Computed values

Compound, Symmetry, System, experiment, Method, Remark, Result
WTa2CN2, Amm2, -, -, DFT-r2SCAN, -, volume 10.7 Å³ per atom
Zn3Se2Te, C222, -, -, M11-L, -, hole mass (harmonic mean over directions) 0.552 m_e
L21 InCu2Y, -, -, -, rMS-RPBEl, -, density of states within about 0.2 eV of the Fermi level 0.344 states/eV per atom; mean Fermi velocity 6.969 10⁵ m/s
AlBNP, Pmm2, biaxially strained by -3% in the (010) plane, -, DFT (LDA), -, "density of states within about 0.2 eV of the Fermi level 0.167 states/eV per atom; mean Fermi velocity 8.523 10⁵ m/s; mean in-plane stress, positive in tension -5.426 GPa"
InHg2RbSe4, I222, -, -, DFT-PBEsol, -, formation energy -0.54 eV per atom
PtTiSSe3, Pm, "under biaxial strain of +1.5% in the (100) plane, other dimensions fixed", -, BEEF-vdW, -, "energy relative to the unstrained cell 3.881 meV/atom; mean in-plane stress, positive in tension 1.845 GPa"
ReKCl6, R-3, -, -, DFT-r2SCAN, without LO-TO splitting, highest zone-center phonon 374 cm⁻¹
caesium hexachloroniobate(V) (CsNbCl6), R-3, P = 2 GPa, -, DFT-HSE06, -, lattice constant c 8.731 Å; density 3.324 g/cm³; mean distance to the nearest neighbour 2.497 Å; shortest distance from Nb to its first shell of neighbours 2.346 Å; longest distance from Nb to its first shell of neighbours 2.346 Å
PdSe2, Pa-3, at 16 GPa, "PdSe2 (orthorhombic puckered pentagonal layered, Pbca) at ambient pressure: highest zone-centre phonon = 271.5 cm⁻¹ (300 K, Raman)", DFT-r2SCAN, without LO-TO splitting, highest zone-center phonon 233 cm⁻¹
Al5NbTaTi, P4/mmm, -, -, r²SCAN+rVV10, -, volume 16.0 Å³ per atom
ordered Sb2Te0.5Se2.5, Cm, -, -, BEEF-vdW, -, formation energy -0.24 eV per atom
GaAlZn3CdAg2S8, P1, -, -, DFT-HSE06, -, calculated smallest direct gap 2.923 eV
B4 magnesium selenide, -, -, -, DFT-r2SCAN, -, lowest optical phonon at the zone centre (negative if imaginary) 60.29 cm⁻¹
GaInTe, P3m1, -, -, HISS+SOC, -, volume 28.1 Å³ per atom
Y2C3N6, C2/m, -, -, optB88-vdW, -, formation energy -1.01 eV per atom
AlAgAu2, C2/m, keeping the Au2AgZn lattice, -, r²SCAN+rVV10, -, calculated band gap 0.00 eV